Hf₂TiPt₉ (P4/mmm, #123), neutral Ti_Hf center, supercell size: 24 atoms, reference: pure elements / TM (remark: doubtful: it includes the strain energy of another functional's geometry) / defect formation enthalpy ΔH_f 1.07 eV
La₃ScO₆ (Amm2, #38), (010) surface, 4.7 Å thick film / r2SCAN+D3(BJ) (remark: doubtful: the cell's symmetry or starting geometry may have kept it from a lower structure) / ionization potential 3.94 eV
Sr₅N₂S₂ (C2/m, #12), (010) surface, 7.3 Å thick film / HSE06 / computed minimum direct band gap 1.361 eV
MgPt₆Bi (P4/mmm, #123), Ag_Pt center (next to 4 Mg and 8 Pt), 1 out of 24 / MS-PBEl / electronic density of states near the Fermi level (within about 0.4 eV) 0.475 states/eV per atom
Ag2GeS3 (Cmc21) / DD-r2SCANH / computed E_gap 1.73 eV; vs measured: band gap = 2.04 eV (powder, UV-vis diffuse reflectance)
W2CrSe4Te2 (P3m1), neutral Se vacancy (site 3 of 4), 36-atom cell, from the pure elements / rVV10 (remark: doubtful) / defect formation enthalpy ΔH_f 2.98 eV
GdFe₂B₂ (I4/mmm, #139), (101) surface, 10.0 Å thick film / HSE06 / net spin moment 2.19 μB per atom
Zn3Sb2 (P-1), (100) surface, 4.2 Å film / PBEsol / ionization potential 4.34 eV
As2O3 (C2), sheet, 4 layers / rVV10 / directional harmonic mean hole mass ⟨1/m_h*⟩⁻¹ 1.335 m0
Ge₇Si₉ (Cm, #8), neutral V_Si center (site 3 of 9), Si-rich limit, 48-atom supercell / PBEsol (remark: doubtful) / defect formation enthalpy ΔH_f 2.86 eV
Y₅Si₃ (P6₃/mcm, #193) / LDA / electronic density of states near the Fermi level (within about 0.4 eV) 0.679 states/eV per atom
MgZr₃Pt₂PdAl₂ (Cm, #8), neutral Mg_Pt center, supercell size: 27 atoms, reference: pure elements / TM (remark: doubtful: it includes the strain energy of another functional's geometry) / defect formation enthalpy ΔH_f 2.68 eV